triclinic Mg(SO₃F)₂·2H₂O in P1̄, No. 2 | HSE06+D3 | atomic volume: 11.1 Å³/atom
tetragonal AuAgCs₂Cl₆ in I4/mcm, No. 140 | r²SCAN+rVV10 | E_f: -1.28 eV/atom
Ca3MnAgBi3 in Cc | r²SCAN+rVV10 | maximum spin polarization of the current over all directions: 0.0 % | largest altermagnetic splitting between spin-up and spin-down bands: 0.00 eV | average altermagnetic spin splitting: 0.000 eV | altermagnetic (AM) stabilisation energy ΔE = min(E_non-AM) − min(EAM): -0.7 meV per magnetic atom
triclinic (H₃O)I·H₂O in P1, No. 1 | hybrid DFT (HSE06) | computed bandgap: 4.51 eV
tetragonal K₂C₂ in I4₁/acd, No. 142 | hybrid DFT (HSE06) | computed bandgap: 4.52 eV
rhombohedral MoF₃ in R3̄c, No. 167 | r²SCANh | atomic volume: 14.2 Å³/atom; vs experiment: volume = 14.10 Å³/atom (diffraction)
tetragonal AuFeRb₂F₆ in I4/m, No. 87 | r²SCAN+U | computed smallest direct band-gap energy Eg,dir: 2.06 eV
orthorhombic AlLiRb₄O₄ in I222, No. 23 | DFT (r2SCAN) | net magnetization: 0.00 μB/atom
Rb5CuO2S in P4/mmm | r²SCAN+rVV10 | computed bandgap: 1.16 eV
trigonal Ta₅Co₄Te₆ in P3̄m1, No. 164 | r²SCAN+rVV10 | atomic volume: 22.9 Å³/atom
monoclinic FeNaK₃Cl₆ in C2/m, No. 12 | r²SCAN+U+rVV10 | E_f: -1.84 eV/atom
monoclinic HgPbF₆ in P2₁/m, No. 11 | DFT (PBEsol) | net magnetization: 0.00 μB/atom
Y3AgSe5 in Cm | HSEsol | net magnetization: 0.00 μB/atom
monoclinic CaB₂O₄ in C2/c, No. 15 | r²SCAN+rVV10 | net magnetization: 0.00 μB/atom
cubic Zn₃CdTe₄ in P4̄3m, No. 215 | hybrid DFT (HSE06) | atomic volume: 30.5 Å³/atom
CuPt-ordered Ga₂AsP | DFT (r2SCAN) | E_f: -0.48 eV/atom
TaO2F in P21/c | r²SCAN+rVV10 | atomic volume: 12.3 Å³/atom
tetragonal Li₂Te in P4/nmm, No. 129 | HSEsol | net magnetization: 0.00 μB/atom
rhombohedral AuOCl in R3̄, No. 148 | r²SCAN+rVV10 | mass density: 7.24 g/cc | signed distance to the hull of all other phases (positive above): -23 meV per atom | crystal binding energy relative to isolated atoms: 2.98 eV/atom
orthorhombic AlLuCl₆ in Pnn2, No. 34 | r²SCAN+rVV10 | atomic volume: 23.4 Å³/atom
tetragonal BaLi₄Te₃ in P4/mmm, No. 123 | DFT (PBEsol) | E_f: -1.20 eV/atom
orthorhombic Li₃SbS₄ in Pmn2₁, No. 31 | r²SCAN+rVV10 | atomic volume: 21.6 Å³/atom
rhombohedral BiSr₂I in R3̄m, No. 166 | DFT (r2SCAN) | E_f: -1.48 eV/atom
monoclinic ZrSrSiO₅ in C2/c, No. 15 | r²SCAN+rVV10 | mass density: 4.46 g/cc | crystal binding energy relative to isolated atoms: 6.85 eV/atom
cubic Pd₂MgGd in Fm3̄m, No. 225 | DFT (PBE) | atomic volume: 19.7 Å³/atom
trigonal MoVKCl₆ in P3, No. 143 | r²SCAN+rVV10 | net magnetization: 0.00 μB/atom
tetragonal perovskite SrCsCl₃ | r²SCAN+rVV10 | εp of occupied Cs states: -5.77 eV | energy of the Cl p band bottom relative to the Cs p band top: 4.35 eV
triclinic VLi₂IO₇ in P1̄, No. 2 | r²SCAN+U | computed smallest direct band-gap energy Eg,dir: 2.67 eV
tetragonal TiCaLi₂O₄ in I4̄2m, No. 121 | hybrid DFT (HSE06) | computed smallest direct band-gap energy Eg,dir: 6.40 eV | mass density: 3.07 g/cc | signed distance to the hull of all other phases (positive above): 15 meV per atom
Cu3SbSe3 in Pnma | r²SCAN+rVV10 | mass density: 6.42 g/cc | signed distance to the hull of all other phases (positive above): 34 meV per atom | crystal binding energy relative to isolated atoms: 3.50 eV/atom
triclinic S₂O₂Cl₆ in P1̄, No. 2 | r²SCAN+rVV10 | net magnetization: 0.00 μB/atom
MgB2O4 in Pbcn | PBE0 | computed smallest direct band-gap energy Eg,dir: 8.09 eV | mass density: 2.64 g/cc | signed distance to the hull of all other phases (positive above): 77 meV per atom